{"compound": "TaSTe", "space_group": "R3m", "method": "rVV10", "atomic volume [Å³ per atom]": 24.0}
{"compound": "YNbO₄", "space_group": "P2/c", "system": "(001)-oriented surface, 8.0 Å thick film", "method": "PBE0@PBE", "calculated bandgap energy [eV]": 6.26, "experimental value": "bulk YNbO4 (monoclinic fergusonite, C2/c): band gap 4.55 eV (powder, UV-vis diffuse reflectance)"}
{"compound": "NiZnSn2", "space_group": "P-3m1", "system": "(10-10) surface, 14.4 Å film", "method": "PBEsol", "mean nearest-neighbour distance [Å]": 2.535, "z_max − z_min of the slab's atomic positions [Å]": 12.99, "shortest interatomic distance [Å]": 2.481}
{"compound": "MoO₃-II", "method": "HSE06@PBE", "calculated bandgap energy [eV]": 3.35, "experimental value": "MoO3 (orthorhombic, Pnma): band gap 3.03 eV (powder, UV-vis diffuse reflectance)"}
{"compound": "L12 PtAu₃", "system": "(111)-oriented surface, 9.3 Å thick film", "method": "PBE", "remark": "doubtful", "average DOS within approximately ±0.2 eV of the Fermi level [states/eV per atom]": 0.440}
{"compound": "Si₂GeC", "space_group": "Pm", "method": "PBE", "atomic volume [Å³ per atom]": 15.7}
{"compound": "TaNbWCo₉", "space_group": "R3m", "method": "r2SCAN", "remark": "doubtful: it includes the strain energy of another functional's geometry", "mixing enthalpy with respect to R3m Ta₂WCo₉ and R3m Nb₂WCo₉ [meV atom⁻¹]": 0.099}
{"compound": "CuSn₃O₄", "space_group": "Pmm2", "system": "neutral vacancy on the Sn sublattice (site 2 of 2), periodic cell with 32 atoms", "method": "PBE+D3(BJ)", "average DOS within approximately ±0.4 eV of the Fermi level [states/eV per atom]": 0.229}
{"compound": "TiPt₃SSe₇", "space_group": "Pm", "method": "r²SCAN+D3(BJ)", "average DOS within approximately ±0.4 eV of the Fermi level [states/eV per atom]": 0.121}
{"compound": "Mg₄S₃Te", "space_group": "Pm", "method": "r²SCAN+D3(BJ)", "atomic volume [Å³ per atom]": 24.6}
{"compound": "InGa₃Se₄", "space_group": "P3m1", "system": "biaxially strained by -1% in the (0001) plane", "method": "LDA", "calculated max. energy gap near E_F [eV]": 0.609, "calculated E_gap (HOMO-LUMO) [eV]": 0.609}
{"compound": "Hf₂ZrCN₂", "space_group": "I4/mmm", "system": "neutral vacancy on the Zr sublattice, periodic cell with 30 atoms", "method": "PBEsol", "average DOS within approximately ±0.4 eV of the Fermi level [states/eV per atom]": 0.255}
{"compound": "TiVGe₂Si₂", "space_group": "F222", "system": "(110)-oriented surface, 10.3 Å thick film", "method": "PBEsol", "work function Φ [eV]": 4.19}
{"compound": "orthorhombic Ag₂Se", "system": "As substituting for Se, 1-in-8 replacement", "method": "SevenNet-0 (machine-learned potential)", "energy of substitution [eV]": 0.52}
{"compound": "Al₂CS", "space_group": "R3m", "system": "(11-20)-oriented surface, 8.6 Å thick film", "method": "PBEsol", "remark": "doubtful: it includes the strain energy of another functional's geometry", "surface energy γ [J/m2]": 1.30}
{"compound": "Ti₂CN", "space_group": "Pmmn", "system": "(010)-oriented surface, 4.2 Å thick film", "method": "PBE", "remark": "doubtful: it includes the strain energy of another functional's geometry", "surface energy γ [J/m2]": 1.51}